Simulation summary

According to r2SCAN meta-GGA, Ag1 F5 K2 (P4/mmm) has a DOS within ~0.4 eV of EF of 0.431 states/eV per atom.

At the DFT (PBEsol) level, Co1 Cu1 Mo2 (Pmm2) shows a V/N of 13 A^3/atom.

According to MS-PBEl, Ag1 Mo1 Nb1 Ru4 Ti1 (P4/mmm) (1/1 SL) has a formation energy per atom of -0.1 eV per atom.

At the DFT (PBEsol) level, Zn2Cd2SeTe3 (R3m) (2 + 2 superlattice) shows an orientationally averaged effective hole mass (harmonic average) of 0.175 m₀, a modulus of rigidity (Hill average) of 18.02 GPa, a polycrystalline Young's modulus (Hill) of 48.06 GPa, an elastic stiffness constant C11 of 76.10 GPa, an elastic stiffness constant C12 of 34.69 GPa and an elastic stiffness constant C13 of 31.34 GPa.

At the RPA@r2SCAN level, As1 Ge2 P1 (Amm2) (1/1 SL) shows a formation energy per atom of 0.1 eV per atom.

At the r2SCAN meta-GGA level, Pb3 Se2 Sn3 Te4 (Pm) shows a formation energy per atom of -0.4 eV per atom.

At the r2SCAN+rVV10 level, LaRuGe (P4/nmm) shows a V/N of 22 A^3/atom.

At the DFT (PBEsol) level, NbNi2 (Fd-3m) shows a V/N of 13 A^3/atom.

At the mBEEF level, L10 CoPt (P4/mmm) shows a V/N of 13 A^3/atom. When CoPt (P4/mmm) is measured, the volume is 13.34 Å³/atom (diffraction).

At the WC level, Co1 S3 V1 (P2₁/m) shows a DOS within ~0.4 eV of EF of 0.552 states/eV per atom.

At the r2SCAN meta-GGA level, Ge2 Nb2 Ru3 (R3m) (remark: doubtful: the gap is so narrow that the bands may be inverted) shows an orientationally averaged effective hole mass (harmonic average) of 0.463 m₀.

At the DFT (PBEsol) level, Sr2Y2CuAgSeSTe4 (Amm2) (1 + 1 superlattice) shows an orientationally averaged effective hole mass (harmonic average) of 0.296 m₀.